Computed values

r²SCAN gives monoclinic V32C15N (space group C2, monoclinic) (spin-restricted) a volume of 11 Å³/atom.

r²SCAN predicts that tetragonal NaTbO2 (space group I41/amd, tetragonal) (remark: 4f moments left out) has a magnetic moment of 0.0 μB/atom.

r²SCAN+rVV10 predicts that rhombohedral PbBi2Se4 (space group R-3m, rhombohedral) has a shear modulus of 22 GPa and a Young's modulus of 56 GPa.

r²SCAN+rVV10 gives Sc3SnO (space group Pm-3m) a magnetic moment of 0.0 μB/atom.

r²SCAN+rVV10 gives a neutral vacant S site (Va_S) in monoclinic Sn3S4 (space group C2/m, monoclinic) a change of the net moment by a vacancy of 0.00 μB.

r²SCAN+rVV10 gives monoclinic ZnRu15C64O64 (space group C2/m, monoclinic) a formation energy of -0.7 eV/atom.

HSE06 gives Ba2ZnTeO6 (space group C2/m) a calculated least direct gap of 3.85 eV and a calculated band gap with spin-orbit coupling of 3.86 eV. Measurements on Ba2ZnTeO6 (12-layer polytype, R-3m) find a band gap of 3.52 eV (powder, UV-visible absorption).

r²SCAN+rVV10 predicts that the (30-1) facet of monoclinic Be2Sn2AsP3 (space group C2, monoclinic) has a surface energy of 1.1 J/m2.

r²SCAN gives tetragonal Fe10GaAl5 (space group I422, tetragonal) (remark: the magnetic order is undecided) a magnetic moment of 1.5 μB/atom.

vdW-DF-cx predicts that Ta2Te3 (space group C2/m) has a density of 9.65 g/cm³, an energy above competing phases of -10 meV/atom and a states at Fermi level of 0.47 per eV per atom.

r²SCAN gives the (101) surface of Sr3CaSi2O8 (space group C2/c) a surface energy of 1.2 J/m2.

PBEsol gives the (211) facet of cubic ZrW2 (space group Fd-3m, cubic) a surface energy of 3.3 J/m2.

r²SCAN predicts that orthorhombic V3C2 (space group Cmcm, orthorhombic) has an elongation of the equilibrium shape of 1.04, a flatness of the equilibrium shape of 1.003, a share of the equilibrium shape on its main form of face of 50 %, a mean surface energy of the equilibrium shape of 2.67 J/m², a formation energy of a 5 nm particle of -0.378 eV per atom and a sphericity of the equilibrium shape of 0.90.

r²SCAN gives the (311) surface of Nd2PtO4 (space group Cmce) a surface energy of 1.2 J/m2.

r²SCAN+rVV10 predicts that hexagonal Al5C3N (space group P63mc, hexagonal) has a volume of 11 Å³/atom. Measurements on it find a volume of 11.22 Å³/atom (diffraction).

BEEF-vdW against the same mixture relaxed again gives orthorhombic BaRhSn4 (space group Cmcm, orthorhombic) (compare: mixture) an energy in BEEF-vdW above the mixture of its competing phases of -6 meV per atom.